Computed values

At the evGW0@r2SCAN level, C2Br4S2 in No. 14 (same cell size and shape as C2Cl4S2) shows a calculated minimum direct band gap of 4.336 eV.
According to r2SCAN+rVV10, CaSr2Br6 in R-3m has a calculated minimum direct band gap of 4.973 eV.
According to r2SCAN, YLiSe2 in No. 156 has a calculated minimum direct band gap of 3.224 eV.
According to HSE06, ZnMg4O5 in No. 87 (+1% biaxial strain parallel to (100)) has a calculated minimum direct band gap of 5.578 eV.
According to r2SCAN, BeMg2Zn2Te5 in R3m (-2.4% uniaxial strain along [1-100]) has a calculated minimum direct band gap of 2.118 eV.
According to evGW0@PBEsol, wurtzite MgSe in P63mc (+2.4% biaxial strain in the (10-10) plane) has a calculated minimum direct band gap of 4.060 eV. When unstrained MgSe (zinc blende, F-43m) is measured, the band gap is 4.05 eV (300 K).
At the r2SCANh+SOC level, wurtzite cadmium(II) telluride in No. 186 shows a calculated minimum direct band gap of 1.456 eV. As measured, CdTe (P63mc) has a band gap of 1.47 eV (film, UV-Vis absorption).
According to DD-PBE0, CdMgS2 in No. 160 (+0.75% biaxial strain parallel to (0001)) has a calculated minimum direct band gap of 3.244 eV.
At the r2SCAN level, TaScCa2O6 in No. 123 shows a calculated minimum direct band gap of 3.370 eV.
At the HSE06 level, AlInN2 in No. 166 (pressurized to 10 GPa) shows a calculated minimum direct band gap of 3.900 eV. Measurements on Al0.5In0.5N (alloy, wurtzite, P63mc) find an optical gap of 2.56 eV (film, sputtered on sapphire, degenerate n-type 10^20-10^21 cm-3, Burstein-Moss shifted).
According to TASK, Li3Lu2ScS6 in P-31m has a calculated minimum direct band gap of 3.502 eV.
According to LDA, 4H-zinc monosulfide (+2.4% biaxial strain parallel to (0001)) has a calculated minimum direct band gap of 1.782 eV. Experiment gives unstrained ZnS (4H, P63mc) a band gap of 3.85 eV.
According to HSE06, In2TeS in No. 31 (+2.4% strain along the [001] axis, no transverse cell relaxation) has a calculated minimum direct band gap of 1.747 eV.
At the sX-LDA level, Sn2ZrS3Se3 in No. 156 (uniaxial strain ∥ [11-20]: +1.5%) shows a calculated minimum direct band gap of 1.658 eV, a strain energy per atom of 1.995 meV atom⁻¹ and a uniaxial stress (tension positive) of 1.752 GPa.
According to HSE06, Si4GeSn3 in No. 25 (pressurized to 0.5 GPa) has a calculated minimum direct band gap of 0.505 eV.
At the HSE06 level, SnPb3S4 in No. 123 shows a calculated minimum direct band gap of 0.358 eV.
According to HSE06, SnCdSiO5 in No. 15 (uniaxial strain ∥ [001]: -0.8%) has a calculated minimum direct band gap of 4.268 eV.
At the HSE06 level, Zn4CdMg3Te8 in No. 156 shows a calculated minimum direct band gap of 1.923 eV.
According to HSE06, In4AlP3Sb2 in Imm2 (at 2 GPa) has a calculated minimum direct band gap of 0.873 eV.
According to WC, SrBaKRbBr6 in No. 146 has a calculated minimum direct band gap of 4.598 eV.
According to HSE06, InScS3 in No. 161 (same cell size and shape as ScBiS3) has a calculated minimum direct band gap of 2.232 eV.
At the GLLB-SC level, MgCaLi2Br4Cl2 in No. 1 (uniaxial strain ∥ [010]: +1%) shows a calculated minimum direct band gap of 8.033 eV.
At the MS1 level, Cs2PdTe2 in Immm shows a calculated minimum direct band gap of 1.687 eV.
According to HSE06, Si4C3Ge in No. 121 (uniaxial strain ∥ [001]: -0.8%) has a calculated minimum direct band gap of 0.827 eV.